GW (G0W0@PBE) run on 2H-WSe2 (No. 194) (remark: doubtful) finished: calculated bandgap energy = 1.3 eV; vs lab value: band gap 1.3 eV (2H, time-resolved ARPES)
PET-OMat-S (machine-learned potential) run on CoNi2Cu (No. 156) finished: heat of formation = 0.0 eV per atom
LDA run on MoSeTe, sheet, two layers, parallel, Se over a hollow (remark: doubtful) finished: ionization energy = 4.3 eV
PBEsol run on InAlO3 (No. 194) finished: heat of formation = -2.3 eV per atom